According to PBEsol, a (100) slab of orthorhombic Ga5P2As3 (space group Imm2, No. 44) (7.9-Å-thick slab) has an IP of 5.1 eV. Experimentally, the (110) surface of GaP (F-43m) has an ionisation energy of 6.01 eV ((110) face). At the PBEsol+D3(BJ) level, the (110) surface of zinc-blende GaP (space group F-43m) (7.7 Å film) shows an IP of 5.4 eV. According to rev-vdW-DF2, a sheet of rhombohedral SnSb2Te4 (space group R-3m, No. 166) (1L) has an IP of 5.1 eV. According to PBEsol, a (100) slab of ferroelectric orthorhombic ZrO2 (10.6-Å-thick slab) has an IP of 7.1 eV.